DFT results

At the r²SCAN+U level, orthorhombic Ba2YCu3O7 in Pmmm (remark: the same as without the splitting, since it is a metal in r²SCAN+U) shows a highest zone-center phonon frequency with LO-TO splitting of 584 cm-1.
According to r²SCAN+U, olivine LiMnPO4 has a formation enthalpy of -2.5 eV per atom.
According to r²SCAN0, tetragonal CeVO4 in I4_1/amd has a formation enthalpy of -3.4 eV per atom.
According to AM05, 2-MnP4 in P-1 has a unit-cell parameter a of 5.048 Å, a unit-cell edge length b of 5.761 Å, a lattice parameter c of 5.799 Å, an α of 107.42 degrees, an angle between the a and c axes of 115.87 degrees and a unit cell angle ∠(a, b) of 93.90 degrees. As measured, it has a = 5.861, b = 5.104, c = 5.836 Å (diffraction, on the paper's own axes).
According to r²SCAN+D3, orthorhombic CaZrO3 in Pnma has an elastic stiffness coefficient c33 of 272 GPa, an elastic stiffness coefficient c44 of 85.3 GPa and an elastic stiffness coefficient c66 of 97.9 GPa.
At the PBE0 level, orthorhombic Sr(N3)2 in Fddd shows a calculated minimum direct energy gap of 5.75 eV.
According to rev-vdW-DF2, monoclinic Ga2O3 has a bulk elastic modulus of 161 GPa. In experiments on it, the bulk modulus is 202 GPa (β).
According to B3LYP, wurtzite CdS (remark: without LO-TO splitting) has a maximum zone-center phonon frequency (no LO-TO splitting) of 285 cm-1. When CdS (F-43m) is measured, the highest zone-centre phonon is 246 cm⁻¹ (film, 4.1 nm, 100 K, in situ resonant Raman).
According to GGA-PBE, C15 Laves phase CeIr2 has a formation enthalpy of -0.8 eV per atom.
According to BLYP, face-centered tetragonal In (remark: from a calculation that gave no moduli) has an elastic stiffness coefficient c11 of 31.9 GPa, an elastic stiffness coefficient c12 of 18.2 GPa, an elastic stiffness coefficient c13 of 21.9 GPa, an elastic stiffness coefficient c33 of 23.0 GPa, an elastic stiffness coefficient c44 of 0.5 GPa and an elastic stiffness coefficient c66 of 2.8 GPa. When In (I4/mmm) is measured, the C11 is 44.5 GPa (single crystal, 293 K), the C12 is 39.5 GPa (single crystal, 293 K), the C13 is 41 GPa (tetragonal, In type), the C33 is 44.4 GPa (single crystal, 293 K), the C44 is 6.51 GPa (single crystal, 300 K) and the C66 is 12.2 GPa (single crystal, 293 K).
At the AM05 level, rock-salt KCl shows a TO phonon frequency at Γ of 123 cm-1. As measured, KCl (Fm-3m) has a zone-centre TO phonon of 142 cm⁻¹ (infrared reflectivity oscillator fit).
At the rVV10 level, NiAs-type PtSn in P63/mmc shows a formation enthalpy of -0.5 eV per atom. Experiment gives PtSn (P63/mmc) a formation enthalpy of -117.2 kJ/mol (298 K, direct calorimetry).
At the r²SCAN+rVV10 level, orthorhombic RbCuZrSe3 in Cmcm shows a formation enthalpy of -1.3 eV per atom.
According to r²SCAN+D3, cubic Tl3VS4 in I-43m has a formation enthalpy of -0.7 eV per atom.
According to revTPSS, beta-SeCl4 (remark: it relaxed far from the starting structure) has a unit-cell parameter a of 19.622 Å, a unit-cell edge length b of 10.493 Å, a lattice parameter c of 18.318 Å and an angle between the a and c axes of 116.62 degrees.
At the revPBE+D3 level, monoclinic ZnWO4 in P2/c shows a static dielectric constant ε0 of 19. When it is measured, the static permittivity is 16.6.
At the PBE0 level, alpha-MgH2 in P42/mnm shows a formation enthalpy of -0.2 eV per atom. Measurements on it find a formation enthalpy of -74.5 kJ/mol (rutile type, 298 K).
At the r²SCAN0 level, RhSb3 in Im-3 shows a G (polycrystalline average) of 70.4 GPa, an aggregate Young's modulus of 174 GPa, an orientation-averaged Poisson's ratio of 0.235, an elastic stiffness coefficient c11 of 223 GPa, an elastic stiffness coefficient c12 of 53.0 GPa and an elastic stiffness coefficient c13 of 53.0 GPa.
At the HSEsol level, Na2Ti6O13 in C2/m shows a calculated minimum direct energy gap of 4.74 eV. As measured, it has a band gap of 3.5 eV (powder).
At the PBE0 level, barite-type KClO4 shows a unit-cell parameter a of 8.933 Å, a unit-cell edge length b of 5.773 Å and a lattice parameter c of 7.366 Å. As measured, KClO4 (Pnma) has a = 8.82 Å (oP24, on the paper's own axes).
At the optB88-vdW level, cubic UN in Fm-3m shows a local spin moment on U of 1.12 Bohr magnetons. When UN (Fm-3m) is measured, the ordered moment is 0.75 μB (rocksalt, for U, neutron diffraction).
According to MS2, Fe2P-type Pt2Ge has a cell volume per atom of 15 A^3/atom.
According to B3LYP, tetragonal HgCl in I4/mmm has a calculated energy band gap of 4.3 eV. In experiments on HgCl (I4/mmm), the band gap is 3.5 eV.
According to PBE0, orthorhombic Sr2(VO)3(SeO3)5 in Pnma (remark: in its own antiferromagnetic order) has a magnetic moment per atom of 0.0 μB per atom.
At the optB86b-vdW level, monoclinic Sr2CaWO6 in P2_1/c shows a unit-cell parameter a of 5.756 Å, a unit-cell edge length b of 5.879 Å, a lattice parameter c of 10.023 Å and an angle between the a and c axes of 125.21 degrees. In the lab, it shows a = 5.77, b = 5.854 Å (powder X-ray diffraction, on the paper's own axes).
At the AM05 level, Ba2NiWO6 in Fm-3m shows a cell volume per atom of 13 A^3/atom. In the lab, it shows a volume of 13.11 Å³/atom (diffraction).
According to r²SCAN+rVV10, hexagonal Cs3As in P6_3cm has an atomisation energy per atom of 1.81 eV per atom.
At the BLYP level, tetragonal EuPd2Si2 in I4/mmm (remark: in its own antiferromagnetic order) shows a magnetic moment per atom of 0.0 μB per atom.
According to HSEsol, Ba2CuTeO6 in C2/m has a calculated energy band gap of 3.4 eV.
According to HSE, SmAlO3 perovskite has a static dielectric constant ε0 of 19. As measured, SmAlO3 (Pnma) has a static permittivity of 19.
At the RPBE level, chalcopyrite ZnSnP2 in I-42d (remark: the highest of several in any direction) shows a LO(Γ) frequency of 333 cm-1.
At the DFT-LDA level, chalcostibite CuSbS2 (remark: without LO-TO splitting) shows a maximum zone-center phonon frequency (no LO-TO splitting) of 354 cm-1. Measurements on CuSbS2 (orthorhombic chalcostibite, Pnma) find a highest zone-centre phonon of 332 cm⁻¹ (film, Raman spectroscopy).